Compound & Symmetry & Case & measured & Theory & Remark & Result \\
\hline
YInSSe2 & R3m & sheet, 1 layer & - & PBE+D3(BJ) & doubtful & E$_{vac}$ − E$_{VBM}$ 6.9 eV \\
trigonal BaSi$_{2}$(11-20) surface & - & t$_{film}$ = 10.2 Å & - & DFT (r2SCAN) & - & density of states within about 0.2 eV of the Fermi energy 0.272 states/eV per atom \\
Al2PSb & P3m1 & - & - & DFT-PBEsol & - & lattice parameter along the a axis 4.095 Å; cell parameter along the c axis 6.773 Å; density ρ 3.491 g/cm^3; ⟨d$_{NN}$⟩ 2.452 Å; mean bond length at the P site for 4-fold coordination 2.438 Å \\
Ga$_{3}$PO$_{7}$ & R3m, #160 & neutral vacant O site ($\mathrm{Va_{O}}$) (3-fold site), simulation box of 33 atoms & - & HSE06@PBE & - & computed largest energy gap near the Fermi level 4.036 eV; computed HOMO-LUMO energy gap ΔE$_{HL}$ 4.036 eV \\
Sn$_{2}$MgGeO$_{4}$ & Pm, #6 & freestanding sheet, thickness of 2 layers & - & PBEsol0 & - & computed E$_{g}$ 2.9 eV \\
zinc-blende GaN & F-43m, #216 & - & band gap 3.23 eV (cubic, 300 K) & DFT (r2SCAN) & - & computed E$_{g}$ 2.2 eV \\
ZnSnMg$_{6}$O$_{8}$ & C2/m, #12 & Al dopant on a Mg site ($\mathrm{Al_{Mg}}$) (site 1 of 3), 8.33% Al substitution & - & HSE03 & - & computed largest energy gap near the Fermi level 1.649 eV; computed HOMO-LUMO energy gap ΔE$_{HL}$ 0.000 eV \\
fluorite-type CuAl$_{2}$ & Fm-3m, #225 & - & CuAl2 (I4/mcm): formation enthalpy -9.75 kcal/mol (298 K) & DFT-PBEsol & - & enthalpy of formation -0.2 eV/atom \\
Pb3GeSn2 & Imm2 & (010) surface, 13.9 Å film & - & DFT-PBEsol & - & ⟨d$_{NN}$⟩ 2.795 Å; vertical distance between the film's topmost and bottommost nuclei 12.32 Å; separation of the closest pair of atoms 2.705 Å \\
SnSi$_{2}$Ge$_{3}$ & P3m1, #156 & B dopant on a Si site ($\mathrm{B_{Si}}$) (site 2 of 2), 1 out of 8 & - & DFT-PBEsol & - & substitutional energy 0.9 eV \\
MoTaSeS$_{3}$ & - & freestanding sheet & - & r2SCAN+rVV10 & - & density of states within about 0.4 eV of the Fermi energy 0.484 states/eV per atom; E$_{mix}$ (reference: TaMoSe$_{4}$ and TaMoS$_{4}$ sheets of the same type) 8.928 meV/atom \\
ordered SnS$_{1.5}$Se$_{0.5}$ & Cm, #8 & freestanding sheet, thickness of 2 layers & - & PBE+D3(BJ) & - & E$_{vac}$ − E$_{VBM}$ 6.2 eV \\
vacancy-ordered double perovskite PtCs$_{2}$Br$_{6}$ & Fm-3m, #225 & - & optical gap 1.88 eV (powder) & PBE0@PBE & - & computed E$_{g}$ 3.1 eV \\
hcp Rh & P63/mmc & (0001) surface, 13.2 Å film & - & DFT-PBEsol & - & density of states within about 0.2 eV of the Fermi energy 1.792 states/eV per atom \\
HfTi2VO8 & Pm & neutral O vacancy (site 4 of 8), 24-atom cell & - & DFT-PBEsol & - & cell spin magnetic moment 4 Bohr magnetons; maximum site-projected spin moment 1.133 Bohr magnetons \\
ScN & I4/mmm, #139 & Si dopant on a N site ($\mathrm{Si_{N}}$), biaxial ε$_{∥}$ = -3% on (001), doping level 1/16 & - & DFT-PBE & - & substitutional energy 8.0 eV \\
AlB4As5 & R3m & - & - & DFT-PBEsol & - & density of states within about 0.2 eV of the Fermi energy 0.094 states/eV per atom \\
Al$_{5}$GaN$_{6}$(10-10) surface & P31m, #157 & t$_{film}$ = 9.4 Å & - & DFT-PBEsol & - & ⟨d$_{NN}$⟩ 1.849 Å; vertical distance between the film's topmost and bottommost nuclei 7.919 Å; separation of the closest pair of atoms 1.789 Å \\
Ba2TiSnO6 & Fm-3m & In substituting for Sn, 1 in 4 & - & DFT (r2SCAN) & - & lattice parameter along the a axis 8.164 Å; mean dopant–neighbour distance over the 6 closest atoms 2.158 Å; change in average atomic volume 1.179 % \\
LiPtSc$_{2}$(110) surface & Fm-3m, #225 & t$_{film}$ = 7.0 Å & - & DFT-PBE & - & electron work function 3.6 eV \\
NbOI$_{2}$ & C2, #5 & freestanding sheet, thickness of 2 layers & - & HSE06@PBE & - & CBM depth below vacuum 3.8 eV \\
Nb$_{2}$PdS$_{3}$Se$_{3}$ & Cm, #8 & freestanding sheet, thickness of 2 layers & - & DFT-PBE & doubtful & electron work function 5.3 eV \\
Pd & - & neutral H interstitial ($\mathrm{H_{i}}$), simulation box of 27 atoms & - & DFT-PBEsol & doubtful: the average over energy may be far from the value at the Fermi level itself, and can even change the other way & density of states within about 0.4 eV of the Fermi energy 1.480 states/eV per atom \\
ordered W$_{0.5}$Mo$_{0.5}$(100) surface & Cmmm, #65 & t$_{film}$ = 7.9 Å & - & DFT-PBEsol & doubtful: it includes the strain energy of another functional's geometry & specific surface energy 4.0 J/m^2 \\